* orthorhombic W$_2$ThSiC (Cmcm): r²SCAN V/N 16.9 A^3/atom
* orthorhombic ZnCoHf (Imma): r²SCAN net magnetization 0.28 μB per atom
* tetragonal TiHfAs (I4/mmm): r²SCAN modulus of rigidity (G) 77 GPa, E 198 GPa
* rhombohedral InNaS$_2$ (R$\bar{3}$m), without spin polarization: r2SCAN+rVV10 crystallographic density D$_x$ 4.07 g/cm^3, cohesive energy (E$_{coh}$) 3.60 eV per atom
* MnCo5Ga2 (P4/mmm), (113) surface: r²SCAN γ$_{surf}$ 2.22 J/m²
* orthorhombic PtTaTe$_5$ (Cmcm), scheme: MBD-FI, parts: layers: HSE06 without dispersion (on r2SCAN+D4's structures) HSE06 interlayer binding energy without van der Waals correction 1.1 meV/Å^2
* ilmenite-type MnMgO$_3$: r2SCAN+rVV10 calculated band gap 2.78 eV
* orthorhombic CuCo$_2$Ge$_2$ (Pnma): r²SCAN incompressibility 144 GPa
* (100) tetragonal In$_4$Sb$_3$Se surface (I$\bar{4}$2m): r2SCAN+rVV10 γ$_{surf}$ 0.40 J/m²
* (010) orthorhombic CuGeAsTe surface (Pca2$_1$): r2SCAN+rVV10 IP 4.47 eV
* Ni2InSbO6 (R3): r²SCAN maximum magnetic moment on an individual atom 1.62 μB, J$_s$ 0.00 T, energy of the lowest non-ferromagnetic order relative to the ferromagnetic state -34.6 meV per magnetic atom; vs experiment: ordered moment = 1.89 μB (for Ni, at 1.7 K, by neutron diffraction, on a powder)
* B2 lanthanum antimonide, without spin polarization: r²SCAN formation energy from the elements -1.21 eV per atom; vs experiment: LaSb (Fm-3m): formation enthalpy = -261.1 kJ/mol (300 K, direct-reaction isoperibol calorimetry)
* (10$\bar{1}$0) hexagonal titanium silicon carbide surface (P6$_3$/mmc): r²SCAN r²SCAN adsorption energy of H -0.10 eV
* (130) orthorhombic thorium digermanide surface (Cmmm): RPBE DFT-RPBE adsorption energy E$_{ad}$ of molecularly adsorbed N$_2$ -0.23 eV
* tetragonal CuPtZr$_4$ (I422): r²SCAN V/N 19.6 A^3/atom
* tetragonal MoAl$_6$Sr$_4$O$_{16}$ (I$\bar{4}$m2): r²SCAN modulus of rigidity (G) 44 GPa, E 113 GPa